DFT results

HSE gives B19 MoPt (uniaxially strained by +0.5% along [001]) a volume per atom of 15 Å³ per atom.
AM05 predicts that orthorhombic K2 Pt1 S2 [Cmc2_1, No. 36] (under 1 GPa pressure) has a volume per atom of 24 Å³ per atom. When K2 Pt1 S2 (Immm) at ambient pressure is measured, the volume is 23.82 Å³/atom (diffraction).
BEEF-vdW predicts that tetragonal Hf1 Ni2 Pt1 [P4/mmm, No. 123] has a volume per atom of 14 Å³ per atom.
HSE gives tetragonal Cu1 Ti1 Zr2 [P4/mmm, No. 123] (+2% (100) biaxial strain) a volume per atom of 19 Å³ per atom.
r2SCAN+D3(BJ) predicts that hexagonal O2 Pd1 [P6_3mc, No. 186] (+1.5% (0001) biaxial strain) has a volume per atom of 11 Å³ per atom.
HISS predicts that triclinic Al2 In4 Mg1 Sr4 Zn1 [P1, No. 1] has a volume per atom of 28 Å³ per atom.
HSE gives Ba2FeAgO6 [Fm-3m] (remark: not the ground state) a volume per atom of 13 Å³ per atom.
r2SCAN+D3(BJ) gives rhombohedral Nb3 S5 Se1 [R3, No. 146] a volume per atom of 20 Å³ per atom.
PBEsol+D3(BJ) gives 6H-SiC (+1% (10-10) biaxial strain) a volume per atom of 10 Å³ per atom. When unstrained SiC (6-layer polytype, P63mc) is measured, the volume is 10.36 Å³/atom (diffraction).
r²SCAN gives SrAlB2O6 [R-3] a volume per atom of 11 Å³ per atom.
SevenNet-0 (machine-learned potential) gives tetragonal Cd1 Te4 Zn3 [P-4m2, No. 115] (+0.8% (001) biaxial strain) a volume per atom of 31 Å³ per atom.
PET-OMAD-S (machine-learned potential) gives AuInPd2 [Pmm2] a volume per atom of 16 Å³ per atom.
r²SCAN gives LuIrSi3 [I4mm] a volume per atom of 17 Å³ per atom.
GGA-PBEsol gives Y2CuIn [Fm-3m] a volume per atom of 23 Å³ per atom.
r²SCAN gives tetragonal Co2 In3 Ni1 [P4/mmm, No. 123] a volume per atom of 15 Å³ per atom.
rigid-ion Morse (force field) gives rock-salt ZnO [Fm-3m, No. 225] (-0.75% (110) biaxial strain) a volume per atom of 9 Å³ per atom. In the lab, unstrained ZnO (P63mc) shows a volume of 11.80 Å³/atom (diffraction).
r²SCAN predicts that Zn5S4Te [R3m] has a volume per atom of 21 Å³ per atom.
r²SCAN gives orthorhombic Ir3 Rh1 Sn2 Ti2 [C222, No. 21] a volume per atom of 16 Å³ per atom.
GGA-PBEsol gives tetragonal Cu2 O2 Sr1 [I4_1/amd, No. 141] (uniaxially strained by -1% along [001]) a volume per atom of 14 Å³ per atom.
GGA-PBEsol predicts that tetragonal Ga2 La1 Lu2 [I4/mmm, No. 139] has a volume per atom of 25 Å³ per atom.
r²SCAN predicts that tetragonal Al1 B1 Ga2 P4 [I-42m, No. 121] has a volume per atom of 18 Å³ per atom.
r²SCAN predicts that Zr2PdSb3 [P-4m2] has a volume per atom of 23 Å³ per atom.
r²SCAN gives tetragonal Mg1 Rh1 Zr1 [P4/nmm, No. 129] a volume per atom of 18 Å³ per atom.
r²SCAN predicts that hexagonal Co1 Ni5 [P-62m, No. 189] has a volume per atom of 11 Å³ per atom.
OFR2 gives tetragonal Al2 Cu1 Ti1 [P4mm, No. 99] a volume per atom of 15 Å³ per atom.
optB86b-vdW predicts that Lu2Zn2Al4SiGe [Amm2] has a volume per atom of 18 Å³ per atom.
HSE06+D3(BJ) gives WVS3Se [P3m1] a volume per atom of 17 Å³ per atom.
HSE predicts that orthorhombic Ag1 In1 Sr1 [Imm2, No. 44] (-2.25% (001) biaxial strain) has a volume per atom of 28 Å³ per atom.
LDA gives tetragonal Hf3 Mo1 Ru2 [P4/mmm, No. 123] a volume per atom of 16 Å³ per atom.
r²SCAN predicts that A15 Ta3Sn (-3.6% (001) biaxial strain) has a volume per atom of 18 Å³ per atom. As measured, unstrained Ta3Sn (Pm-3n) has a volume of 18.36 Å³/atom (diffraction).
GGA-PBEsol gives K3H2Br [P-3m1] a volume per atom of 27 Å³ per atom.
GGA-PBEsol predicts that rhombohedral Au3 Mg1 Mn1 Sn1 [R3m, No. 160] (remark: not the ground state) has a volume per atom of 19 Å³ per atom.